Computed values

Task: estimate the rev-vdW-DF2 result for orthorhombic BiBr2CrS2 [Pmm2, no. 25].
Answer: ΔEf -0.70 eV/atom

Q: What does SevenNet-l3i5 (machine-learned potential) give for orthorhombic Ba2CdO6Sr3 [Pmm2, no. 25]?
A: The ΔEf is -2.33 eV/atom.

Task: estimate the PET-OMAD-S (machine-learned potential) result for Ta4NbC5 [C2/m].
Answer: ΔEf -0.68 eV/atom

Task: estimate the PET-MAD-S 1.6 (machine-learned potential) result for CaCdF4 [Pmmn].
Answer: ΔEf -3.40 eV/atom

Q: What does revPBE give for cubic vacancy-ordered double perovskite rubidium hexaiodostannate?
A: The ΔEf is -0.93 eV/atom.

Task: estimate the PET-MAD-S 1.6 (machine-learned potential) result for tetragonal BCu2GaS4 [I-4, no. 82].
Answer: ΔEf -0.60 eV/atom

Task: estimate the DFT (LDA) result for orthorhombic MgO6Si2Zn [I222, no. 23] (remark: doubtful: it includes the strain energy of another functional's geometry).
Answer: ΔEf -2.84 eV/atom

As measured, CaH2 (Pnma) has a formation enthalpy of -181 kJ/mol.
Task: estimate the AM05 result for cotunnite-type calcium hydride (remark: doubtful: it includes the strain energy of another functional's geometry).
Answer: ΔEf -0.54 eV/atom

Q: What does revTPSS give for Ti3CoPd2Ge3 [Amm2] (remark: doubtful: it includes the strain energy of another functional's geometry)?
A: The ΔEf is -0.73 eV/atom.

Task: estimate the rev-vdW-DF2 result for monoclinic Cl6GeZn [C2, no. 5].
Answer: ΔEf -1.02 eV/atom

Task: estimate the DFT-PBE result for Ti3W [Fm-3m] (remark: doubtful: it includes the strain energy of another functional's geometry).
Answer: ΔEf 0.07 eV/atom

Task: estimate the DFT-r2SCAN result for monoclinic Ca4Hf3S12Zr [Pm, no. 6] (remark: doubtful: it includes the strain energy of another functional's geometry).
Answer: ΔEf -2.04 eV/atom

Q: What does DFT-r2SCAN give for rhombohedral AsAuGaP [R3m, no. 160] (remark: doubtful: it includes the strain energy of another functional's geometry)?
A: The ΔEf is -0.08 eV/atom.

Task: estimate the PET-MAD-S 1.6 (machine-learned potential) result for La6PbSn [P4/mmm].
Answer: ΔEf -0.49 eV/atom

As measured, NiAl3 (Pnma) has a formation enthalpy of -150.6 kJ/mol.
Q: What does DFT-PBEsol give for monoclinic nickel trialuminide [C2/m, no. 12]?
A: The ΔEf is -0.23 eV/atom.

Task: estimate the optB88-vdW result for Hf2SnS6 [C2/m].
Answer: ΔEf -1.38 eV/atom

Task: estimate the AM05 result for half-Heusler GeHfPt (remark: doubtful: it includes the strain energy of another functional's geometry).
Answer: ΔEf -0.99 eV/atom

Task: estimate the DFT-PBE result for trigonal CMoSiW [P31m, no. 157] (remark: doubtful: it includes the strain energy of another functional's geometry).
Answer: ΔEf -0.06 eV/atom

Q: What does DFT-PBEsol give for orthorhombic SSeSn2 [Pmn21, no. 31] (remark: doubtful: it includes the strain energy of another functional's geometry)?
A: The ΔEf is -0.45 eV/atom.

Q: What does DFT-PBEsol give for orthorhombic MoSi4W [Cmme, no. 67]?
A: The ΔEf is -0.53 eV/atom.

When In2Te5 (phase not stated) is measured, the formation enthalpy is -191.7 kJ/mol.
Task: estimate the DFT-r2SCAN result for tetragonal diindium pentatelluride [I4/m, no. 87] (remark: doubtful: it includes the strain energy of another functional's geometry).
Answer: ΔEf -0.31 eV/atom

Q: What does SevenNet-0 (machine-learned potential) give for trigonal TaTiW2 [P-3m1, no. 164]?
A: The ΔEf is -0.23 eV/atom.

Task: estimate the DFT-r2SCAN result for monoclinic Al3B2N8Sc3 [Pm, no. 6].
Answer: ΔEf -1.35 eV/atom

Q: What does PBE+D3(BJ) give for a sheet of Sb2SSeTe [R3m] (1 layer)?
A: The ΔEf is -0.16 eV/atom.

Q: What does DFT-PBEsol give for monoclinic GeLi2N2O2Sn [Pc, no. 7]?
A: The ΔEf is -1.14 eV/atom.

Q: What does rev-vdW-DF2 give for rhombohedral NbSTe [R3m, no. 160]?
A: The ΔEf is -0.79 eV/atom.

Task: estimate the DFT-PBEsol result for monoclinic HZO [P21/m, no. 11].
Answer: ΔEf -3.59 eV/atom

In the lab, GeO2 (phase not stated) shows a formation enthalpy of -1.904 eV/atom (298 K).
Task: estimate the DFT-PBE result for α-cristobalite GeO2 [P41212] (remark: doubtful: it includes the strain energy of another functional's geometry).
Answer: ΔEf -1.55 eV/atom

Q: What does SevenNet-0 (machine-learned potential) give for HfZr3 [P-6m2]?
A: The ΔEf is 0.00 eV/atom.

Task: estimate the PET-OMat-S (machine-learned potential) result for monoclinic Al8Ti3 [C2/m, no. 12].
Answer: ΔEf -0.34 eV/atom

Task: estimate the DFT-PBE result for rhombohedral AlCdInO4 [R3m, no. 160].
Answer: ΔEf -1.87 eV/atom

Q: What does PET-OMAD-S (machine-learned potential) give for RuRh [C2]?
A: The ΔEf is 0.02 eV/atom.